DFT results

1. InTe (space group P63/mmc), sheet, 3 layers: PBE+D2 ionization energy 4.90 eV
2. Ga1 Sb1 Se2 Te1 (space group R3m, rhombohedral), ultrathin sheet, 1 layer: PBE+D3(BJ) (remark: doubtful) ionization energy 4.39 eV
3. 4H-SiC(101̄0) (space group P6₃mc, hexagonal), 5.3 Å film, hydrogen-capped: GGA-PBE ionization energy 5.10 eV
4. Al1 In2 N3, (100) surface slab, about 10 Å thick (on the ordered crystal's own axes), with Sc for the outermost In: GGA-PBEsol ionization energy 3.51 eV
5. ordered Mg₀.₇₅Zn₀.₂₅O(1 1 0) (space group P4/mmm, tetragonal), 6.3 Å film: GGA-PBE ionization energy 4.61 eV
6. PbFCl-type BaHCl(1 0 0), 6.5 Å film: GGA-PBEsol ionization energy 4.42 eV
7. ordered W₀.₅Mo₀.₅Se₂ (space group C2/m, monoclinic), ultrathin sheet, 2 layers: r2SCAN+D3(BJ) ionization energy 5.26 eV
8. diamond cubic Sn(1 1 1), 11.3 Å film, hydrogen-capped: revPBE+D3(BJ) ionization energy 4.52 eV
9. ordered W₀.₅Mo₀.₅SSe (space group Cm, monoclinic), ultrathin sheet, 2 layers: GGA-PBEsol (remark: doubtful) ionization energy 5.25 eV
10. ordered GaTe₀.₅S₀.₅, ultrathin sheet: HSE06@PBE (remark: doubtful) ionization energy 5.89 eV
11. tetragonal HfO₂(1 0 0), 8.9 Å film: GGA-PBE ionization energy 5.08 eV
12. Al2 Cl3 Ga2 P3(1 0 0) (space group C2, monoclinic), 20.5 Å film: GGA-PBEsol ionization energy 5.59 eV
13. Hf1 O4 Sn1(1 0 0) (space group Cmmm, orthorhombic), 6.8 Å film: GGA-PBE ionization energy 7.68 eV
14. Se5 Te1 W3, ultrathin sheet: GGA-PBEsol (remark: doubtful) ionization energy 4.89 eV
15. Sb2 Se2 Te1 (space group R3m, rhombohedral), ultrathin sheet, 1 layer: PBE+D3(BJ) (remark: doubtful) ionization energy 4.91 eV
16. rutile (TiO₂), (1 1 0) surface, 16.1 Å film: GGA-PBE ionization energy 7.27 eV [measured: ionisation energy 8 eV ((110) face)]
17. rutile-type SiO₂(1 1 0), 5.9 Å film: GGA-PBEsol ionization energy 8.15 eV [measured: SiO2 (amorphous): ionisation energy 9.4 eV]
18. molysite (FeCl₃), ultrathin sheet, 1 layer: optB88-vdW (remark: not the ground state) ionization energy 7.34 eV
19. I1 Mg1 Sc1 Se2(1 0 0) (space group I4̄m2, tetragonal), 6.4 Å film: rev-vdW-DF2 ionization energy 5.05 eV
20. ordered CdSe₀.₅Te₀.₅(112̄0) (space group P3m1, trigonal), 9.1 Å film: RPBE ionization energy 5.52 eV
21. Mo1 Se1 Te1 (space group Pm, monoclinic), ultrathin sheet, 2 layers: HSE06 (remark: doubtful) ionization energy 5.26 eV
22. ordered Mg₀.₅Zn₀.₅O(101̄0) (space group R3̄m, rhombohedral), 5.2 Å film: GGA-PBEsol ionization energy 4.08 eV
23. Bi2 Se1 Te2 (space group R3̄m, rhombohedral), ultrathin sheet, 2 layers: PBE+D4 ionization energy 5.06 eV
24. Cu3 In1 O2(0001) (space group R3̄m, rhombohedral), 6.5 Å film: GGA-PBE ionization energy 4.73 eV